Simulation summary

paraelectric LiNbO3 (R-3c) by PBEsol => a 5.184 Å, lattice parameter c 13.64 Å, theoretical density 4.642 g cm⁻³, nearest-neighbor distance averaged over all atoms 1.972 Å, smallest separation between any niobium atom and another atom 1.979 Å; vs experimental value: a = 5.138, c = 13.499 Å (diffraction); LiNbO3 (trigonal, R3c): density 4.64 g/cm³ (X-ray density)
Na2 Nb1 O6 Ta1 (No. 146) by SevenNet-l3i5 (machine-learned potential) => shear modulus (VRH average) 51.71 GPa, E_VRH 134.0 GPa, second-order elastic constant C11 198.2 GPa, second-order elastic constant C12 71.29 GPa, second-order elastic constant C13 66.17 GPa, second-order elastic constant C33 179.4 GPa
Al1 B1 N2 (No. 156), uniaxial strain ∥ [11-20]: -1% by HSEsol => calculated min. direct gap 6.414 eV
C1 Mo3 (No. 62) by PET-OMat-S (machine-learned potential) => V/N 12.9 A^3/atom
As1 Ga1 In1 Sb1 (No. 25) by PBE => theoretical density 5.301 g cm⁻³, nearest-neighbor distance averaged over all atoms 2.627 Å, a 4.364 Å, lattice constant b 4.400 Å, lattice parameter c 6.220 Å, mean distance d_avg of the 4 nearest atoms from the In site 2.755 Å
SiC (P63/mmc), +2% uniaxial strain along [11-20] by non-SCC DFTB (tight binding) => energy relative to the unstrained structure 5.703 meV atom⁻¹, uniaxial normal stress (compression negative) 7.911 GPa
NaVO2F2 (P21/m) by PBE+U => highest spin magnetic moment among all atomic sites 0.000 Bohr magnetons
strontium titanium trioxide (SrTiO3) (No. 160) by WC (remark: doubtful) => electron effective mass m* 0.54 mₑ; vs experimental value: SrTiO3 (Pm-3m): electron mass 1.8 mₑ (roughly, a density-of-states mass, at light doping, below 9 K, from the electronic specific heat, on Nb-doped single crystals)
Ag5As (R32), +0.8% biaxial strain in the (0001) plane by PBEsol => out-of-plane strain ε_⊥ for the (0001) orientation -0.839 %
CuAu3 (Pm-3m) by PBEsol (remark: doubtful) => density of states N(E) averaged over approximately E_F ± 0.2 eV 0.243 states/eV per atom
Na1 O4 Sb1 V1 (No. 95) by PBE+U => highest spin magnetic moment among all atomic sites 1.890 Bohr magnetons
Cd1 Mn1 Te2 (No. 122) by PBE+SOC (remark: not the ground state) => magnetic moment 1.25 μB/atom